{"compound": "Ni₃Zr₃Sb₄", "space_group": "I4̄3d", "system": "5 GPa", "method": "PET-OMAD-S (machine-learned potential)", "remark": "without LO-TO splitting", "ω_max(Γ) [cm-1]": 297}
{"compound": "CuAu-I ordered In₀.₅Ga₀.₅As", "method": "AM05", "softest optical mode frequency at q = 0 (negative if unstable) [cm-1]": 60.42}
{"compound": "Ca₄AsI₅", "space_group": "I4/mmm", "method": "LDA", "average volume per atom [A^3/atom]": 36.9}
{"compound": "Zr₂PbCaO₆", "space_group": "P4/mmm", "method": "GGA-PBEsol", "formation energy per atom [eV atom⁻¹]": -2.88}
{"compound": "PtSnS₂Se₂", "system": "2D form", "method": "PBE0@PBE", "remark": "doubtful", "ionization potential (IP) [eV]": 6.35}
{"compound": "NbSnHf₂O₈", "space_group": "Amm2", "method": "GGA-PBEsol", "formation energy per atom [eV atom⁻¹]": -2.78}
{"compound": "MnO2", "space_group": "Fd-3m", "method": "r²SCAN", "remark": "not the ground state", "average volume per atom [A^3/atom]": 10.8, "experiment": "MnO2 (P42/mnm): volume = 9.25 Å³/atom (diffraction)"}
{"compound": "Cu₂AgN", "space_group": "P4/mmm", "method": "GGA-PBEsol", "cell parameter a [Å]": 3.726, "lattice constant c [Å]": 4.340, "ρ [g/cm3]": 6.862, "mean nearest-neighbor separation [Å]": 1.940}
{"compound": "B₆N₅P", "space_group": "P6̄2m", "system": "3 GPa", "method": "HSE06@PBE", "calculated band gap [eV]": 1.46}
{"compound": "TaSr₂ScO₆", "space_group": "Pmm2", "system": "ε_[100] = +1%, uniaxial", "method": "GGA-PBE", "strain energy per atom [meV atom⁻¹]": 1.141, "applied uniaxial stress (σ > 0 for tension) [GPa]": 2.788}
{"compound": "Mn₄O₃S₃", "space_group": "R32", "system": "ε_biax = +1.5% in the (0001) plane", "method": "GGA-PBE", "average volume per atom [A^3/atom]": 13.5}
{"compound": "ordered Ga₀.₂Al₀.₈As", "space_group": "R3m", "system": "ε_biax = +2.4% in the (0001) plane", "method": "GFN1-xTB (tight binding)", "average volume per atom [A^3/atom]": 22.8}
{"compound": "HfSi₂C₃", "space_group": "P3m1", "method": "GGA-PBEsol", "average electron effective mass [m_0]": 0.85}
{"compound": "3C-SiC", "space_group": "F4̄3m", "system": "ε_biax = +3% in the (111) plane", "method": "HSE", "calculated minimum direct band gap [eV]": 5.434, "experiment": "unstrained SiC (cubic, F-43m): smallest direct gap = 6.0 eV (300 K)"}
{"compound": "ordered Ta₀.₅Nb₀.₅O₂", "space_group": "P2₁/c", "method": "GGA-PBEsol", "formation energy per atom [eV atom⁻¹]": -2.65}
{"compound": "WGa₃In₃O₁₂", "space_group": "R3", "system": "ε_biax = +2% in the (0001) plane", "method": "HSE06@PBE", "calculated band gap [eV]": 3.36}
{"compound": "simple cubic Bi", "method": "GGA-PBEsol", "bulk modulus B_0 [GPa]": 53, "experiment": "Bi (trigonal, R-3m): bulk modulus = 32.5 GPa (single crystal, 300 K, Reuss value from single-crystal elastic constants)"}
{"compound": "SrC2-II", "space_group": "C2/c", "method": "r²SCAN", "remark": "without LO-TO splitting", "ω_max(Γ) [cm-1]": 1915, "experiment": "SrC2 (I4/mmm): highest zone-centre phonon = 1850 cm⁻¹ (powder)"}
{"compound": "GeBi₂SeTe₃", "system": "2D form", "method": "optB88-vdW", "remark": "doubtful", "electron affinity χ [eV]": 4.28}
{"compound": "AlGa₂P₂As", "space_group": "P3m1", "method": "GGA-PBE", "remark": "without LO-TO splitting", "ω_max(Γ) [cm-1]": 419}
{"compound": "Al₃PAs₂", "space_group": "P3m1", "system": "ε_biax = +0.5% in the (0001) plane", "method": "HSE06@PBE", "calculated minimum direct band gap [eV]": 2.910}
{"compound": "BiRbO₂", "space_group": "R3̄m", "method": "HSE06+D3(BJ)-ATM", "calculated band gap [eV]": 1.71}
{"compound": "CrGeTe₃", "system": "2D form, -2.4% in-plane biaxial strain", "method": "GGA-PBEsol", "vertical height h between the lowest and highest atoms [Å]": 3.503, "longest center-to-vertex distance in the Te coordination polyhedron [Å]": 2.709}
{"compound": "half-Heusler ZnLiAs", "space_group": "F4̄3m", "method": "GGA-PBEsol", "Poisson's ratio (Hill)": 0.207, "polycrystalline longitudinal sound velocity [km/s]": 4.978, "speed of sound (shear waves, polycrystal) [km/s]": 3.026, "Θ_D (elastic) [K]": 387.4}